Calculations on Co3Au3Sn2 (Amm2) (-2% uniaxial strain along [100]) with PBEsol yield a maximum first-shell bond length around tin of 2.913 Å. Calculations on cubic BaSnO3 (Pm-3m) with MACE-MPA-0 (machine-learned potential) yield a compression modulus of 133 GPa. As measured, it has a bulk modulus of 145.87 GPa (ceramic, 298 K, 95% dense, derived from measured E and G). With PBE, we obtain for ZnLu2S4 (#227) (lattice parameters set to Lu2CdS4 values) a compression modulus of 49 GPa. Calculations on cubic perovskite PbSnO3 (Pm-3m) with PBEsol (remark: doubtful) yield a hole conductivity effective mass (directional harmonic mean) of 1.408 m_0. Calculations on tetragonal BTO (uniaxial strain ∥ [110]: +2.4%) with r2SCAN yield a calculated energy gap of 2.2 eV. In the lab, BaTiO3 (P4mm) shows a band gap of 3.2 eV (undoped). Calculations on scandium aluminate (#140) (lattice parameters set to YAlO3 values) with PBE yield a mean nearest-neighbour (NN) spacing of 1.975 Å and an average Sc-site bond length (8 nearest neighbors) of 2.441 Å. Calculations on Co3Fe3Mn2 (#25) (uniaxial strain ∥ [100]: +1.2%) with PBE (remark: doubtful) yield a N(E) within ~0.2 eV of E_F of 1.200 states/eV per atom, a spin polarization ratio near the Fermi energy of 20.54 % and a maximum site-projected spin moment of 1.649 μ_B. Calculations on Pb3Y5 (#193) (under biaxial strain of +3% in the (10-10) plane) with PET-OMAD-S (machine-learned potential) yield a cell volume per atom of 30 Å³ per atom. With PBE, we obtain for Sn2Zr3Ca3C2 (#115) (under biaxial strain of +0.5% in the (100) plane) a N(E) within ~0.2 eV of E_F of 0.535 states/eV per atom, an energy difference ΔE with respect to the unstrained lattice of 0.639 meV/atom and a direction-averaged in-plane stress σ_ip (positive for tension) of 0.913 GPa. Calculations on ordered Al0.25In0.25Ga0.5Sb (#16) with LDA (remark: doubtful) yield a N(E) within ~0.2 eV of E_F of 0.395 states/eV per atom. With PBEsol, we obtain for SnGaMn6 (#187) (uniaxial strain ∥ [0001]: -1.6%) a N(E) within ~0.2 eV of E_F of 1.438 states/eV per atom, a spin polarization ratio near the Fermi energy of 51.82 %, a maximum site-projected spin moment of 1.337 μ_B, an energy difference ΔE with respect to the unstrained lattice of 2.649 meV/atom and a σ_uniaxial (tensile > 0) of -4.507 GPa. Calculations on AlGa2P2As (#119) (lattice parameters set to In2AlP2As values) with MACE-MPA-0 (machine-learned potential) yield a compression modulus of 34 GPa. With MACE-MPA-0 (machine-learned potential), we obtain for zinc blende gallium(III) arsenide (#216) (strained +2.25% in shear between [110] and [001]) a lowest q = 0 optical phonon frequency ν_opt (minus sign if imaginary) of 245.8 cm-1. Calculations on ordered Ge0.25Si0.75 (#63) with r2SCAN yield a cell length a of 7.765 Å, a lattice parameter b of 10.98 Å, a cell parameter along the c axis of 3.883 Å, a theoretical density of 3.148 g/cm^3 and a mean nearest-neighbour (NN) spacing of 2.362 Å. Calculations on ordered PdSn0.5Ge0.5 (#31) (uniaxial strain ∥ [100]: -3%) with TPSS yield a N(E) within ~0.2 eV of E_F of 0.250 states/eV per atom. Calculations on Sn2ZrS3Se3 (#8) with r2SCAN+rVV10 yield a ΔH_f of -0.9 eV per atom. Calculations on anatase TiO2 (I41/amd) with PET-MAD-S 1.6 (machine-learned potential) yield a compression modulus of 182 GPa. When it is measured, the bulk modulus is 179 GPa (anatase, single crystal, 298 K, high-pressure single-crystal X-ray diffraction). With PET-OMat-S (machine-learned potential), we obtain for Ga2YLaO6 (#123) a cell volume per atom of 12 Å³ per atom. Calculations on Ta3HfSi4 (#25) with SCAN (remark: doubtful: it includes the strain energy of another functional's geometry) yield a ΔH_f of -0.3 eV per atom. With PW91, we obtain for a two-dimensional (2D) nanosheet of lead(II) bromide a calculated smallest direct gap of 3.203 eV. Calculations on ordered Sc0.5In0.25Ga0.25N (#10) with LDA yield a ΔH_f of -1.2 eV per atom. With MACE-MPA-0 (machine-learned potential), we obtain for SiGe5C2 (P3m1) (remark: doubtful: it includes the strain energy of another functional's geometry) a ΔH_f of 1.0 eV per atom. Calculations on ordered InTe0.5Se0.5 (#186) with LDA yield a cell volume per atom of 31 Å³ per atom. Calculations on hydrogen bromide phase III (#36) with HSE06@PBE yield a calculated smallest direct gap of 5.874 eV.